Computed values

| crystal | symmetry | system | method | remark | result | experiment |
|---|---|---|---|---|---|---|
| chalcopyrite ZnSiP2 | - | (110) face, slab thickness = 3.8 Å | PBE | doubtful: it includes the strain energy of another functional's geometry | surface energy 0.66 J m-2 | - |
| TiFeB2 | Pmn21 | neutral B vacancy (9-fold site), 32-atom cell | r2SCAN | not the ground state | density of states N(E) averaged over approximately EF ± 0.4 eV 0.407 states/eV per atom; near-EF spin polarization 2.01 %; M_tot per cell 14.43 μ_B; largest single-site spin moment (m_max) 2.150 μ_B | - |
| ordered Ga0.2Al0.8Sb | Cm, no. 8 | Sb_Ga⁰ center, 50-atom host supercell | r2SCAN | - | mean outward NN displacement Δr around the defect 0.283 Å; maximum host-atom displacement 0.295 Å | - |
| TiMo3Se3Te5 | P3m1 | Br substituting for Se (site 3 of 3), 1 in 9 | rev-vdW-DF2 | - | substitution energy 0.51 eV | - |
| Ga2AlN3 | Imm2, no. 44 | - | r2SCAN | - | theoretical max. energy gap near EF 2.958 eV; theoretical HOMO-LUMO energy gap ΔEHL 2.958 eV | Ga2AlN3 (alloy, P63mc): band gap 4.09 eV (film, photoluminescence peak) |
| FeB-type YPt | - | - | PW91 | - | density of states N(E) averaged over approximately EF ± 0.2 eV 0.595 states/eV per atom | - |
| Pb4TeSSe2 | I4/mmm | (100) surface, 6.2 Å film | PBEsol | - | surface energy 0.17 J m-2 | - |
| InTe-II | - | - | PBE | - | unit-cell parameter a 6.288 Å | a = 6.18 Å (cubic rocksalt, 300 K, powder X-ray diffraction) |
| B2 CoAl | - | (110) face, slab thickness = 8.1 Å | LDA | - | electron work function 4.90 eV | - |
| alpha-cristobalite SiO2 | P4_32_12, no. 96 | (100) face, slab thickness = 5.0 Å | PBEsol | - | CBM depth below vacuum 2.87 eV | SiO2 (phase not stated): electron affinity 0.9 eV |
| LiSrN | P4_2/mmc, no. 131 | - | PBE | - | unit-cell parameter a 3.925 Å; cell parameter along the c axis 7.094 Å | a = 3.924, c = 7.085 Å |
| HfSiO4 | F-43m | (110) surface, 11.7 Å film | PBE | - | CBM depth below vacuum 4.71 eV | - |
| NiZn | - | (110) film, about 8 Å thick, with Pt for the outermost Zn | PBE | doubtful | density of states N(E) averaged over approximately EF ± 0.2 eV 1.185 states/eV per atom; near-EF spin polarization -35.15 %; largest single-site spin moment (m_max) 0.245 μ_B | - |
| W3MoS6Se2 | Cm | sheet, 2 layers | HSE06@PBE | - | theoretical band gap 1.70 eV | - |
| InAlO3 | Cc | (010) surface, 9.2 Å film | PBE | - | surface energy 1.14 J m-2 | - |
| Ga2Al2P3As | Amm2, no. 38 | - | HSE06 | - | theoretical band gap 2.09 eV | - |
| Ta3CN2 | Cm, no. 8 | (010) face, slab thickness = 4.4 Å | r2SCAN | - | surface energy 3.28 J m-2 | - |
| A15 Nb3Pb | Pm-3n, no. 223 | - | rev-vdW-DF2 | - | theoretical band gap 0.00 eV | band gap 0 eV (A15, a metal, no gap) |
| In3P2Sb | Pm, no. 6 | - | PBEsol | - | mean atomic volume 28.2 Å3/atom | - |
| ordered Mo0.5W0.5O3 | P4mm, no. 99 | - | PBE | - | highest Γ-point phonon frequency of the simulation cell 990.2 cm^-1 | - |
| Y2AlSi2 | C2/m | neutral Y vacancy, under +1.5% of biaxial strain in the (001) plane, 35-atom cell, from the pure elements | PBE | doubtful: it includes the strain energy of another functional's geometry | E_f 4.08 eV | - |
| ordered AlP0.5As0.5 | R3m, no. 160 | (11-20) face, slab thickness = 5.9 Å | PBE0@PBE | - | CBM depth below vacuum 4.64 eV | - |
| 2H-SiC | - | (10-10) face, H-capped slab of thickness 13.3 Å | LDA | - | ionization energy 5.11 eV | - |
| Cd2Zn3S4Se | R3m, no. 160 | (11-20) face, slab thickness = 6.0 Å | LDA | - | CBM depth below vacuum 4.11 eV | - |